According to DFT (PBEsol), a neutral Fe-on-Mn antisite in tetragonal MnFe$_3$ (P4/mmm, No. 123) (in the iron-rich limit, using a cell of 32 atoms) has a formation energy of 0.07 eV.

According to PBE+D3(BJ), a 2D form of monoclinic Bi$_2$Sb$_2$STe$_5$ (Pm, No. 6) (number of layers: 1) (remark: doubtful) has an ionization energy of 5.33 eV.

Experimentally, WS2 (R3m) has a volume of 17.74 Å³/atom (diffraction). According to PBE+D3(BJ), rhombohedral tungsten disulfide has a volume of 17.4 Å³ per atom.

According to optB86b-vdW, a (111) slab of Cu3Au-type HfRh$_3$ (4.5 Å thin film) (remark: doubtful: it includes the strain energy of another functional's geometry) has a surface energy of 2.47 J/m².

At the DFT (PBEsol) level, a C-for-N substitution in a sheet of boron nitride (11.1% C doping) shows an electron affinity of 5.13 eV.

At the HSE06@PBE level, a (10-10) slab of wurtzite SiGe (P6$_3$mc, No. 186) (16.9-Å-thick slab passivated with hydrogen) shows an ionization energy of 4.64 eV.

Measurements on NiGe (Pnma) find a volume of 13.40 Å³/atom (diffraction). At the MACE-MPA-0 (machine-learned potential) level, orthorhombic NiGe (Pnma) shows a volume of 13.7 Å³ per atom.

At the DFT (PBE) level, a neutral vacant Hf site (next to 4 C and 2 N) in tetragonal Hf$_2$CN (P4/mmm, No. 123) (32-atom simulation cell, with respect to the elemental phases) shows a formation energy of 5.80 eV.